S3Sn2Te [Ima2], +4.5% shear deformation between [100] and [001] by GGA-PBE => calculated band gap 0.00 eV
NiAs-type scandium monotelluride by r²SCAN => volume 25.8 Å³/atom
AuGaSTe [R3m], 1.5 GPa by PBE+D3(BJ) => volume 24.8 Å³/atom
InScAsI [P-6m2] by rev-vdW-DF2 => density 4.668 g/cm³, mean distance to the nearest neighbour 2.755 Å, lattice constant a 4.005 Å, lattice constant c 18.52 Å, mean distance from the Sc site to its 3 nearest neighbours 2.633 Å
C2SiTi [P3m1], uniaxial strain ∥ [0001]: -0.5% by GGA-PBE => calculated smallest direct gap 1.113 eV
MnCoSb4 [P2/m] by GGA-PBEsol => lattice constant a 5.689 Å, lattice constant b 3.299 Å, lattice constant c 6.475 Å, density 8.211 g/cm³, mean distance to the nearest neighbour 2.538 Å, β of the conventional cell 90.06 °
EuGa6Na [P4/mmm] by GGA-PBE => calculated band gap 0.00 eV
Al2LaO6Y [P-3m1] by GGA-PBE => hole mass (harmonic mean over directions) 1.772 m_e, shear modulus (Hill average) 57.08 GPa, Young's modulus (Hill average) 152.7 GPa, elastic constant C11 187.8 GPa, elastic constant C12 124.8 GPa
AuRb5Se3 [P-62m], constrained to the Rb5AgSe3 lattice by revPBE+D3(BJ) => electron effective mass 0.29 m_e
N3TaZr2 [I4/mmm] by PET-OMat-S (machine-learned potential) (remark: without LO-TO splitting) => highest zone-center phonon 531 cm-1
GeO4Si [Cmmm], (001) biaxial strain, ε = -1.5% by LDA => calculated band gap 3.64 eV
Cu2O2Pb [C2/c], (010) biaxial strain, ε = -0.75% by GGA-PBE => volume 15.7 Å³/atom [experiment: unstrained Cu2O2Pb (C2/c): volume 15.08 Å³/atom (diffraction)]